| compound | symmetry | system | functional | remark | result | measured |
|---|---|---|---|---|---|---|
| WMoN₂ | P3m1 | (11-20) face, thickness t = 4.2 Å | LDA | - | average DOS within approximately ±0.2 eV of the Fermi level 0.480 states/eV per atom | - |
| MgHg₂ | I4/mmm | (100) face, thickness t = 9.5 Å | SevenNet-0 (machine-learned potential) | - | surface energy σ 0.3 J/m² | - |
| TiPdSi₂ | Pmc2₁ | - | AM05 | doubtful: it includes the strain energy of another functional's geometry | E_form -0.6 eV atom⁻¹ | - |
| HfNi₃ | R-3m | (0001) face, thickness t = 6.3 Å | PBEsol | - | surface energy σ 2.4 J/m² | - |
| SnMgO2 | Aem2 | sheet, 1 layer | GLLB-SC | - | average electron effective mass 0.69 m0 | - |
| MgGePAs | R3m | (11-20) face, thickness t = 6.0 Å | PBEsol | - | avg. NN distance rNN 2.395 Å; separation of the film's two opposite outermost atomic planes 4.925 Å; minimum atomic pair distance r_min 2.317 Å | - |
| HfTiTe2Se2 | - | sheet | LDA | - | workfunction 5.3 eV | - |
| ScInO₃ | R-3 | - | LDA | - | average electron effective mass 0.43 m0 | - |
| Cd₂SSe | P3m1 | (11-20) face, thickness t = 8.4 Å | optB86b-vdW | doubtful: it includes the strain energy of another functional's geometry | surface energy σ 0.4 J/m² | - |
| HfZrTiN₃ | C2 | - | PBE | - | volume 11 Å³ per atom | - |
| rock-salt CaO | Fm-3m | (110) surface, 6.8 Å film | rigid-ion Morse (force field) | - | surface energy σ 1.5 J/m² | CaO (Fm-3m): mean surface energy = 1.31 J/m² (298 K, surface enthalpy) |
| Pb₃ZrTi₂O₉ | Pmm2 | antimony-for-lead substitution (site 2 of 2), substitution level 1/6 | LDA | doubtful: it includes the strain energy of another functional's geometry | substitution energy E_sub 1.5 eV | - |
| NiPtSi | P-62m | - | AM05 | doubtful: it relaxed to a cell whose proportions differ from the given one's by over 8% | calculated Eg 0.0 eV | band gap = 0 eV (metallic, no gap) |
| InGaSbP | R3m | - | r2SCAN | - | c44 29.18 GPa; Poisson's ratio from the Hill-averaged bulk and shear moduli 0.260; polycrystalline longitudinal sound velocity 4.541 km s⁻¹; transverse acoustic velocity vT in polycrystalline form 2.585 km s⁻¹; Debye temperature ΘD from the average sound velocity 284.3 K | - |
| CoAgCu | I4mm | - | LDA | - | average DOS within approximately ±0.2 eV of the Fermi level 1.087 states/eV per atom; Fermi-surface average of vF 2.837 10⁵ m/s; degree of spin polarisation around EF -72.31 %; maximum local spin moment 1.480 μB | - |
| CoCu | P-6m2 | (11-20) face, thickness t = 8.6 Å | PW91 | doubtful: it includes the strain energy of another functional's geometry | surface energy σ 1.9 J/m² | - |
| w-boron nitride | P6₃mc | neutral hydrogen interstitial, 36-atom supercell | PBE | - | largest atomic shift in the host crystal 0.395 Å | - |
| 1T-palladium ditelluride | - | (11-20) face, thickness t = 8.1 Å | PBEsol | - | surface energy σ 0.7 J/m² | - |
| Pd₂GeSi | P2₁ | (100) face, thickness t = 4.9 Å | r2SCAN | doubtful: it includes the strain energy of another functional's geometry | surface energy σ 0.6 J/m² | - |
| AgAl6 | C2/m | - | MACE-MPA-0 (machine-learned potential) | - | volume 17 Å³ per atom | - |
| Nb₂Cr₂CN | P4mm | zirconium-for-niobium substitution (next to 4 C and 1 N), substitution level 1/8 | LDA | doubtful: it includes the strain energy of another functional's geometry | substitution energy E_sub -0.4 eV | - |
| Ta₂Nb₂C₃N | Cmm2 | - | PBE | - | crystallographic density Dx 10.85 g cm⁻³; avg. NN distance rNN 2.252 Å; cell parameter a 5.750 Å; b-axis length 6.053 Å; unit-cell edge length c 5.257 Å; average distance from N to its 6 nearest neighbors 2.272 Å | - |
| Heusler LiAg2Sn | Fm-3m | Pt substituting for Ag, 1 in 16 | PBE | - | cell parameter a 6.662 Å; average nearest-neighbor distance at the 8-coordinate dopant site 2.802 Å; per-atom volume change ΔV/V0 -0.980 % | - |
| L12 PdCu₃ | - | zinc-for-palladium substitution, substitution level 1/8 | PBE | - | cell parameter a 3.723 Å; average nearest-neighbor distance at the 12-coordinate dopant site 2.616 Å; per-atom volume change ΔV/V0 -0.408 % | - |